Calculated properties

| compound | symmetry | system | theory | remark | result | experimental value |
|---|---|---|---|---|---|---|
| Zr2SiGeO8 | I-4m2, No. 119 | - | QSGW | - | calculated E_g 8.14 eV | - |
| CoSi (cobalt monosilicide) | Immm, No. 71 | - | MACE-MPA-0 (machine-learned potential) | - | formation energy per atom -0.42 eV/atom | CoSi (FeSi type, P213): formation enthalpy = -24 kcal/mol, or -0.52 eV/atom |
| Cd7S2Se2Te3 | R3m, No. 160 | - | PBEsol | - | wavenumber of the lowest-lying optical phonon at the Brillouin zone centre (negative if imaginary) 16.79 cm^-1; orientation-averaged phonon thermal conductivity at 300 K 3.177 W m-1 K-1; phonon thermal conductivity perpendicular to the c-axis at 300 K 3.217 W m-1 K-1; lattice thermal conductivity κ_L along c at 300 K 3.097 W m-1 K-1; isotopically pure lattice thermal conductivity κ_pure at 300 K, averaged over x, y and z 3.222 W m-1 K-1 | - |
| Zn4AuCuLa2Ge2 | Amm2, No. 38 | - | HSE06 | - | mean atomic volume 19.8 Å^3/atom | - |
| NbRb2CsSe3Te | Cm, No. 8 | +3% uniaxial strain along [010], other dimensions held | PBEsol | - | strain energy 2.207 meV atom⁻¹; uniaxial stress (+ tensile, − compressive) 0.591 GPa | - |
| InSbTeO6 | P312, No. 149 | - | MACE-MPA-0 (machine-learned potential) | without LO-TO splitting | highest Γ-point phonon frequency 637 cm^-1 | - |
| LaH2I | R-3m, No. 166 | - | vdW-DF-C09 | without LO-TO splitting | highest Γ-point phonon frequency 1071 cm^-1 | - |
| HfTiSSe3 | P3m1, No. 156 | at 1 GPa | rVV10 | without LO-TO splitting | highest Γ-point phonon frequency 309 cm^-1 | - |
| wurtzite BeO | P63mc | +3.6% uniaxial strain along [1-100] | revM11 | - | calculated min. direct gap 15.37 eV | unstrained BeO (wurtzite, P63mc): band gap = 10.6 eV |
| PtNbTa | Fmmm, No. 69 | - | HSE12s+SOC | - | near-Fermi-level density of states (DOS, window half-width ≈ 0.2 eV) 0.590 states/eV per atom | - |
| SrCdO2 | P4/mmm | on the lattice of SrCaO2 | HSE06 | - | calculated E_g 1.20 eV | - |
| VTlK2Se4 | I-42m, No. 121 | - | r²SCAN | - | mean atomic volume 30.6 Å^3/atom | - |
| InGaAl2P2Sb2 | P2 | - | TASK | - | direction-averaged hole mass m_h (harmonic mean) 0.244 m0 | - |
| Y2O2Se (yttrium oxyselenide) | P-3m1, No. 164 | - | HSE06 | - | calculated min. direct gap 3.430 eV | - |
| chalcopyrite MgSiAs2 | I-42d | at 0.5 GPa | r²SCAN | - | mean atomic volume 23.2 Å^3/atom | - |
| Al5N4As | I-4m2, No. 119 | - | HSE12s | - | near-Fermi-level density of states (DOS, window half-width ≈ 0.2 eV) 0.089 states/eV per atom | - |
| Al2Ti6C | P4/mmm, No. 123 | - | HISS | - | near-Fermi-level density of states (DOS, window half-width ≈ 0.2 eV) 0.563 states/eV per atom | - |
| Rb2CaThSe4 | P2/m | - | r²SCAN | - | effective mass of electrons 0.77 m0 | - |
| CuPtScMg | F-43m, No. 216 | - | HSE06 | - | mean atomic volume 16.6 Å^3/atom | - |
| Hg2SiSeS3 | P1, No. 1 | - | r²SCAN | - | calculated min. direct gap 1.576 eV | - |
| YRu2In2C | P4/mmm | - | BLYP | - | calculated E_g 0.00 eV | - |
| LaAlSeS | Pm | +0.8% biaxial strain in the (001) plane | PBEsol | - | wavenumber of the lowest-lying optical phonon at the Brillouin zone centre (negative if imaginary) 113.3 cm^-1 | - |
| CuRuNb2 | Fm-3m, No. 225 | - | r2SCAN+rVV10 | - | mean atomic volume 15.4 Å^3/atom | - |
| Al2GaInAs2Sb2 | P2, No. 3 | - | MACE-MPA-0 (machine-learned potential) | - | G_Hill 25.18 GPa; Hill-averaged Young's modulus 65.28 GPa; highest Γ-point phonon frequency of the simulation cell 303.9 cm^-1; Poisson's ratio (Voigt–Reuss–Hill average) 0.296; Vickers hardness H_V from an empirical formula 3.803 GPa; polycrystalline P-wave velocity 4.311 km s⁻¹ | - |
| W2GeSi3 | C2 | - | LDA | doubtful: it includes the strain energy of another functional's geometry | formation energy per atom -0.18 eV/atom | - |
| zinc-blende beryllium selenide | - | +1.2% biaxial strain in the (111) plane | HSE06 | - | mean atomic volume 17.3 Å^3/atom | - |
| AlAuFeTa | F-43m, No. 216 | - | LDA | not the ground state | wavenumber of the lowest-lying optical phonon at the Brillouin zone centre (negative if imaginary) 107.1 cm^-1 | - |
| BaSi2 (barium disilicide) | P4_332, No. 212 | -1% biaxial strain in the (111) plane | PBEsol | - | calculated E_g 0.00 eV | unstrained BaSi2 (Pnma): band gap = 1.3 eV |
| Mg2CdSc6Ga3 | Cmmm | - | r2SCAN+SOC | - | near-Fermi-level density of states (DOS, window half-width ≈ 0.4 eV) 0.656 states/eV per atom | - |
| MnCu4Se4 | I-42m, No. 121 | at 8 GPa | HSE06 | - | magnetic moment per atom 0.36 μB per atom | - |
| SnSrS2 | R-3m, No. 166 | - | HSE06 | - | formation energy per atom -1.28 eV/atom | - |
| Ga2Cu3ScO6 | P-3m1, No. 164 | - | r²SCAN | - | mean atomic volume 11.5 Å^3/atom | - |